{"formula": "ordered W0.5Mo0.5Se2", "case": "nanosheet, +2.25% uniaxial strain along the shortest lattice vector", "xc": "PBE", "electron affinity [eV]": 3.87}
{"formula": "Al2PtRh", "sg": "No. 123", "case": "ε_biax = -0.75% in the (001) plane", "xc": "r2SCAN", "volume [Å³/atom]": 13.7}
{"formula": "VTiO4", "sg": "No. 14", "case": "ε_biax = -1% in the (001) plane", "xc": "r2SCAN", "longest distance from O to its first shell of neighbours [Å]": 1.972, "strain normal to the (001) plane [%]": 0.827}
{"formula": "YLa", "sg": "No. 187", "xc": "PBE", "volume [Å³/atom]": 35.1}
{"formula": "WO3", "sg": "No. 63", "case": "ε_biax = +1.6% in the (010) plane", "xc": "PBE", "mean electron effective mass [m_e]": 0.36, "lab value": "unstrained WO3 (P21/c): electron mass = 0.9 m_e (298 K, approximate value)"}
{"formula": "cubic WC", "xc": "PET-MAD-S 1.6 (machine-learned potential)", "longitudinal speed of sound in a polycrystal [km/s]": 5.664, "transverse speed of sound in a polycrystal [km/s]": 2.821, "elastic Debye temperature [K]": 432.6, "lab value": "WC (P-6m2): longitudinal speed of sound = 7.18 km/s (ceramic, 98.5% dense, sound velocity measurement), transverse speed of sound = 4.3 km/s (ceramic, hot-pressed, 2.8 wt% W2C, about 1% porosity), Debye temperature = 617 K (from elastic constants, per gram-atom basis, average or preferred value)"}
{"formula": "orthorhombic tridymite (SiO2)", "sg": "No. 20", "case": "+2% uniaxial deformation along [001]", "xc": "PBE", "longest distance from Si to its first shell of neighbours [Å]": 1.624}
{"formula": "ordered Sn0.25Si0.75C", "sg": "No. 215", "xc": "MACE-MPA-0 (machine-learned potential)", "volume [Å³/atom]": 11.8}
{"formula": "Al2Au3Pd3", "sg": "No. 166", "xc": "PBE", "density [g/cm³]": 11.87, "mean distance to the nearest neighbour [Å]": 2.653, "lattice constant a [Å]": 4.326, "lattice constant c [Å]": 24.96, "mean distance from the Al site to its 10 nearest neighbours [Å]": 2.742}
{"formula": "Cu2ClBr", "sg": "P3m1", "xc": "PBE", "volume [Å³/atom]": 21.9}
{"formula": "Ni6RuIrSi8", "sg": "No. 6", "xc": "GFN1-xTB (tight binding)", "remark": "doubtful: it relaxed to a cell whose proportions differ from the given one's by over 8%", "volume [Å³/atom]": 14.2}
{"formula": "α-cristobalite-like CO2", "xc": "SCAN", "mean electron effective mass [m_e]": 0.90}